First-principles data

| compound | space group | case | method | remark | result | lab value |
|---|---|---|---|---|---|---|
| RuRhAl₁₂ | Amm2, #38 | - | vdW-DF-C09 | - | mean density of states in a window of roughly ±0.4 eV centred on EF 0.325 states/eV per atom | - |
| Ti₆ZnAs₂ | P-62m, #189 | - | SCAN+rVV10 | - | mean density of states in a window of roughly ±0.2 eV centred on EF 0.672 states/eV per atom | - |
| Ti₃InN | R-3m, #166 | B-on-N substitution (B_N), sublattice concentration 1/7 | r²SCAN | - | substitution energy 2.2 eV | - |
| CaY₂Au₂CuIn₃ | Cm, #8 | Pt-on-Au substitution (Pt_Au), sublattice concentration 1/6 | SOGGA11 | doubtful: it includes the strain energy of another functional's geometry | substitution energy -0.6 eV | - |
| Ge₈SiC | Imm2, #44 | neutral Ge vacancy (V_Ge) (site 7 of 8), 50-atom supercell, referenced to the pure elements | GGA-PBEsol | - | ΔEf 1.3 eV | - |
| rock-salt YS | Fm-3m | - | mBEEF | - | calculated band gap 0.0 eV | band gap = 0 eV (a metal, no gap) |
| YAlI | C2/m, #12 | - | LDA | - | mean density of states in a window of roughly ±0.4 eV centred on EF 0.360 states/eV per atom | - |
| TiRhCu₄ | F-43m, #216 | Hf-on-Ti substitution (Hf_Ti), sublattice concentration 1/4 | optB88-vdW | doubtful: it includes the strain energy of another functional's geometry | substitution energy -0.7 eV | - |
| rubidium hexachlorotellurate(IV) | I4/m, #87 | (101) face, 11.8 Å thick layer | GGA-PBEsol | - | conduction band minimum below the vacuum level 3.6 eV | - |
| strontium zincate | P3₁21, #152 | neutral Sr vacancy (V_Sr), supercell of 36 atoms | GGA-PBEsol | - | calculated largest eigenvalue gap in the neighborhood of the Fermi level 2.316 eV; calculated electronic gap between occupied and empty levels 0.000 eV | SrZnO2 (Pnma): band gap = 3.95 eV (nanostructure, optical absorption edge) |
| Nb₂CSSe | P3m1, #156 | - | HSE06+D3(BJ) | - | mean density of states in a window of roughly ±0.4 eV centred on EF 0.212 states/eV per atom | - |
| Hf₂TiC₃ | P-3m1, #164 | neutral Hf vacancy (V_Hf) (site 2 of 2), 48-atom supercell, referenced to the pure elements | BEEF-vdW | doubtful: it includes the strain energy of another functional's geometry | ΔEf 9.4 eV | - |
| Cs₈K₂Cu₂O₄TeS | I4/mmm, #139 | - | HSE | - | cell volume per atom 35 A^3/atom | - |
| YInI₆ | - | 2D sheet | HSE | - | VBM depth below vacuum 7.2 eV | - |
| LiSr₂RuO₆(100) slab | I4/m, #87 | 10.9 Å thick layer | r2SCAN+rVV10 | doubtful: it includes the strain energy of another functional's geometry | E_surf 1.1 J m-2 | - |
| Ga₅AlAsSb₅ | Pm, #6 | neutral Al on the Ga site (Al_Ga) (site 1 of 5), 24-atom supercell, referenced to the pure elements | GGA-PBEsol | - | ΔEf 0.0 eV | - |